First-principles data

NbCoPd (Imm2) / WC / lowest Γ-point phonon frequency excluding acoustic modes (imaginary reported as negative) 144.3 cm-1
LuNi2P2 (P-3m1) / r2SCAN / mass density 7.827 g/cm³ / ⟨dNN⟩ 2.322 Å / cell length a 3.750 Å / c-axis length 6.171 Å / average distance from the Lu site to its 6 nearest neighbors 2.758 Å
ScHf3N2S2 (P3m1) / r²SCAN+SOC / density of states N(E) averaged over approximately EF ± 0.2 eV 0.346 states/eV per atom
BaLaGa2Ge2 (P-3m1) / AM05 / density of states N(E) averaged over approximately EF ± 0.2 eV 0.455 states/eV per atom
SrCaB4C4 (I422) / PBEsol / ΔHf -0.32 eV per atom
In6P3As2Sb (P-4m2) / r2SCAN / cell length a 4.302 Å / c-axis length 18.22 Å / mass density 5.187 g/cm³ / ⟨dNN⟩ 2.610 Å
YNbO4 (P2/c), at 5 GPa / rev-vdW-DF2 / cell volume per atom 12.0 A^3/atom; vs experiment: YNbO4 (C2/c) at ambient pressure: volume = 12.22 Å³/atom (diffraction)
Ca2Ir3Si (R-3m) / PBEsol / resistivity–mean free path product in the basal plane 15.93 10⁻¹⁶ Ω m² / ρ0 × λ (∥ c) 12.97 10⁻¹⁶ Ω m² / Poisson's ratio νH in the Hill approximation 0.322 / longitudinal sound velocity vl (polycrystalline) 4.720 km s⁻¹ / aggregate shear-wave velocity VS 2.419 km s⁻¹ / Debye characteristic temperature from elastic data 314.2 K